First-principles data

- Li2Zn2AsP (Cm): DFT (r2SCAN) atomic volume 15.8 A^3/atom
- MgPb2SSe2 (P-3m1): PET-OMAD-S (machine-learned potential) atomic volume 24.8 A^3/atom
- BaZn2AlSn (I4mm): DFT-PBEsol atomic volume 23.3 A^3/atom
- InGa2Al2P3Sb2 (Cm): DFT-PBEsol atomic volume 24.2 A^3/atom
- Mg6Tl2N (Fm-3m): hybrid DFT (HSE06) atomic volume 19.5 A^3/atom
- spinel nickel orthogermanate, pressurized to 4 GPa: MS-B86bl atomic volume 9.9 A^3/atom
- Ca2Ag2Al (Immm): HSE12s atomic volume 24.8 A^3/atom
- KAlO2 (I-42d): r²SCAN+D3(BJ) atomic volume 14.1 A^3/atom [measured: KAlO2 (Pbca): volume = 14.35 Å³/atom (300 K, diffraction)]
- rock-salt YN (Fm-3m), +1.5% biaxial strain in the (001) plane: DFT (r2SCAN) atomic volume 15.0 A^3/atom [measured: unstrained YN (Fm-3m): volume = 14.50 Å³/atom (diffraction)]
- AlGa (P-6m2): DFT (r2SCAN) atomic volume 16.7 A^3/atom
- Pd5Sn (R32): MACE-MPA-0 (machine-learned potential) atomic volume 16.2 A^3/atom
- AgAl (Pmma): vdW-DF3-opt1 atomic volume 16.3 A^3/atom [measured: AgAl (R-3m): volume = 17.18 Å³/atom (diffraction)]